{"compound": "TiOF", "space_group": "P21/m", "method": "r2SCAN+rVV10", "maximum local magnetic moment [μB]": 0.56, "μ_0M [T]": 0.00, "energy gain of the FM state over the most stable alternative spin configuration [meV per magnetic atom]": -12}
{"compound": "LiNiF4", "space_group": "C2", "method": "r2SCAN+U", "remark": "the magnetic order is undecided", "maximum local magnetic moment [μB]": 1.74, "μ_0M [T]": 0.00, "energy gain of the FM state over the most stable alternative spin configuration [meV per magnetic atom]": 0.0}
{"compound": "tetragonal Mn2RhSn", "method": "PBE", "maximum local magnetic moment [μB]": 3.41, "μ_0M [T]": 0.14, "Fermi-level spin polarization magnitude [%]": 20, "energy gain of the FM state over the most stable alternative spin configuration [meV per magnetic atom]": -218, "measured": "ordered moment 3.47 μB (inverse tetragonal Heusler, for Mn, 1.8 K, powder neutron diffraction), saturation moment per atom 0.4925 μB (inverse tetragonal Heusler, 1.8 K, SQUID magnetometry)"}
{"compound": "RbMnFeS3", "space_group": "Pnna", "method": "r2SCAN", "maximum local magnetic moment [μB]": 3.57, "μ_0M [T]": 0.00, "energy gain of the FM state over the most stable alternative spin configuration [meV per magnetic atom]": -573}
{"compound": "LiMnFeO3", "space_group": "C222", "method": "r2SCAN+U", "maximum local magnetic moment [μB]": 3.97, "μ_0M [T]": 0.00, "energy gain of the FM state over the most stable alternative spin configuration [meV per magnetic atom]": -247}
{"compound": "CoMnO4", "space_group": "I41md", "method": "r2SCAN", "maximum local magnetic moment [μB]": 2.32, "μ_0M [T]": 0.22, "Fermi-level spin polarization magnitude [%]": 98, "energy gain of the FM state over the most stable alternative spin configuration [meV per magnetic atom]": -10}
{"compound": "Fe6NiSn", "space_group": "R-3m", "method": "r2SCAN", "maximum local magnetic moment [μB]": 3.02, "μ_0M [T]": 1.95, "Fermi-level spin polarization magnitude [%]": 54, "energy gain of the FM state over the most stable alternative spin configuration [meV per magnetic atom]": 165}
{"compound": "CuFeO(PO4)", "space_group": "Pnma", "method": "r2SCAN", "maximum local magnetic moment [μB]": 3.77, "μ_0M [T]": 0.00, "energy gain of the FM state over the most stable alternative spin configuration [meV per magnetic atom]": -23}
{"compound": "CaCo3O6", "space_group": "P-6", "method": "r2SCAN+U", "maximum local magnetic moment [μB]": 0.37, "μ_0M [T]": 0.00, "energy gain of the FM state over the most stable alternative spin configuration [meV per magnetic atom]": -1}
{"compound": "Rb2MnCl4", "space_group": "I4/mmm", "method": "r2SCAN+U+rVV10", "maximum local magnetic moment [μB]": 4.45, "μ_0M [T]": 0.00, "energy gain of the FM state over the most stable alternative spin configuration [meV per magnetic atom]": -33, "measured": "ordered moment 4.4 μB (tetragonal, for Mn, 4.2 K)"}
{"compound": "LiCu(BF4)F2", "space_group": "C2/m", "method": "r2SCAN", "remark": "the magnetic order is undecided", "maximum local magnetic moment [μB]": 0.76, "μ_0M [T]": 0.09, "energy gain of the FM state over the most stable alternative spin configuration [meV per magnetic atom]": 0.0}
{"compound": "Ni2CoGa", "space_group": "I4/mmm", "method": "r2SCAN", "maximum local magnetic moment [μB]": 1.70, "μ_0M [T]": 0.58, "Fermi-level spin polarization magnitude [%]": 17}
{"compound": "Cs2CaVF6", "space_group": "Fm-3m", "method": "r2SCAN+U", "remark": "the magnetic order is undecided", "maximum local magnetic moment [μB]": 2.30, "μ_0M [T]": 0.00, "energy gain of the FM state over the most stable alternative spin configuration [meV per magnetic atom]": 0.0}
{"compound": "EuAsTe", "space_group": "Pnma", "method": "PBE", "maximum local magnetic moment [μB]": 6.56, "μ_0M [T]": 0.90, "Fermi-level spin polarization magnitude [%]": 80, "energy gain of the FM state over the most stable alternative spin configuration [meV per magnetic atom]": 5}
{"compound": "YMnIn", "space_group": "P63/mmc", "method": "r2SCAN", "maximum local magnetic moment [μB]": 4.18, "μ_0M [T]": 0.00, "Fermi-level spin polarization magnitude [%]": 0.0, "energy gain of the FM state over the most stable alternative spin configuration [meV per magnetic atom]": -4}
{"compound": "Sr2CoWO6", "space_group": "C2/m", "method": "r2SCAN+U", "maximum local magnetic moment [μB]": 2.62, "μ_0M [T]": 0.00, "energy gain of the FM state over the most stable alternative spin configuration [meV per magnetic atom]": -9, "measured": "Sr2CoWO6 (P21/c): ordered moment 2.35 μB (powder, for Co, 4 K, neutron diffraction)"}
{"compound": "GdGaAl", "space_group": "P63/mmc", "method": "PBE", "maximum local magnetic moment [μB]": 7.04, "μ_0M [T]": 0.00, "Fermi-level spin polarization magnitude [%]": 0.0, "energy gain of the FM state over the most stable alternative spin configuration [meV per magnetic atom]": -7}
{"compound": "RuReO4", "space_group": "C2/m", "method": "r2SCAN", "maximum local magnetic moment [μB]": 0.54, "μ_0M [T]": 0.14, "Fermi-level spin polarization magnitude [%]": 54, "energy gain of the FM state over the most stable alternative spin configuration [meV per magnetic atom]": 13.1}
{"compound": "CoP2O7", "space_group": "P21", "method": "r2SCAN+U", "maximum local magnetic moment [μB]": 0.94, "μ_0M [T]": 0.00, "energy gain of the FM state over the most stable alternative spin configuration [meV per magnetic atom]": -1}
{"compound": "HgMnV2O6", "space_group": "I4/mmm", "method": "r2SCAN+U", "maximum local magnetic moment [μB]": 3.96, "μ_0M [T]": 0.00, "energy gain of the FM state over the most stable alternative spin configuration [meV per magnetic atom]": -5}
{"compound": "ThNiP2", "space_group": "P4/nmm", "method": "r2SCAN", "remark": "the magnetic order is undecided", "maximum local magnetic moment [μB]": 0.24, "μ_0M [T]": 0.00, "Fermi-level spin polarization magnitude [%]": 0.0, "energy gain of the FM state over the most stable alternative spin configuration [meV per magnetic atom]": -0.6}
{"compound": "CoRuCl6", "space_group": "R-3", "method": "r2SCAN+U", "maximum local magnetic moment [μB]": 2.64, "μ_0M [T]": 0.00}
{"compound": "TiTc2O6", "space_group": "P-31m", "method": "r2SCAN+U", "maximum local magnetic moment [μB]": 1.32, "μ_0M [T]": 0.00, "energy gain of the FM state over the most stable alternative spin configuration [meV per magnetic atom]": -149}
{"compound": "UNiBe", "space_group": "Pnma", "method": "r2SCAN", "maximum local magnetic moment [μB]": 1.70, "μ_0M [T]": 0.00, "Fermi-level spin polarization magnitude [%]": 0.0, "energy gain of the FM state over the most stable alternative spin configuration [meV per magnetic atom]": -14}
{"compound": "alpha-Sr2VO4", "space_group": "I4/mmm", "method": "HSE06", "maximum local magnetic moment [μB]": 0.76, "μ_0M [T]": 0.00}
{"compound": "ordered MnSb0.5As0.5", "space_group": "Pnma", "method": "r2SCAN", "maximum local magnetic moment [μB]": 3.80, "μ_0M [T]": 1.11, "Fermi-level spin polarization magnitude [%]": 7, "energy gain of the FM state over the most stable alternative spin configuration [meV per magnetic atom]": 54}
{"compound": "Li4IrO5", "space_group": "P-1", "method": "r2SCAN", "maximum local magnetic moment [μB]": 1.06, "μ_0M [T]": 0.00, "energy gain of the FM state over the most stable alternative spin configuration [meV per magnetic atom]": -33}
{"compound": "LiCuNiF6", "space_group": "P42nm", "method": "r2SCAN+U", "maximum local magnetic moment [μB]": 1.67, "μ_0M [T]": 0.00, "energy gain of the FM state over the most stable alternative spin configuration [meV per magnetic atom]": -72.3}
{"compound": "LiAg2BiNiO5", "space_group": "C2/m", "method": "r2SCAN+U", "maximum local magnetic moment [μB]": 1.69, "μ_0M [T]": 0.00, "energy gain of the FM state over the most stable alternative spin configuration [meV per magnetic atom]": -2}
{"compound": "NiCrO3", "space_group": "P21/c", "method": "r2SCAN+rVV10", "maximum local magnetic moment [μB]": 2.15, "μ_0M [T]": 0.00, "Fermi-level spin polarization magnitude [%]": 0.0, "energy gain of the FM state over the most stable alternative spin configuration [meV per magnetic atom]": -5}
{"compound": "Fe9Ge3O16", "space_group": "R3m", "method": "r2SCAN", "remark": "the magnetic order is undecided", "maximum local magnetic moment [μB]": 3.52, "μ_0M [T]": 1.12, "Fermi-level spin polarization magnitude [%]": 100, "energy gain of the FM state over the most stable alternative spin configuration [meV per magnetic atom]": -71.8}
{"compound": "Co", "space_group": "P63/mmc", "method": "r2SCAN", "maximum local magnetic moment [μB]": 1.93, "μ_0M [T]": 1.96, "Fermi-level spin polarization magnitude [%]": 67, "energy gain of the FM state over the most stable alternative spin configuration [meV per magnetic atom]": 67, "measured": "Co (hcp, P63/mmc): saturation magnetisation 1.81 T; Co (phase not stated): ordered moment 1.71 μB (for Co, net of 3d and 4s parts, neutron diffraction)"}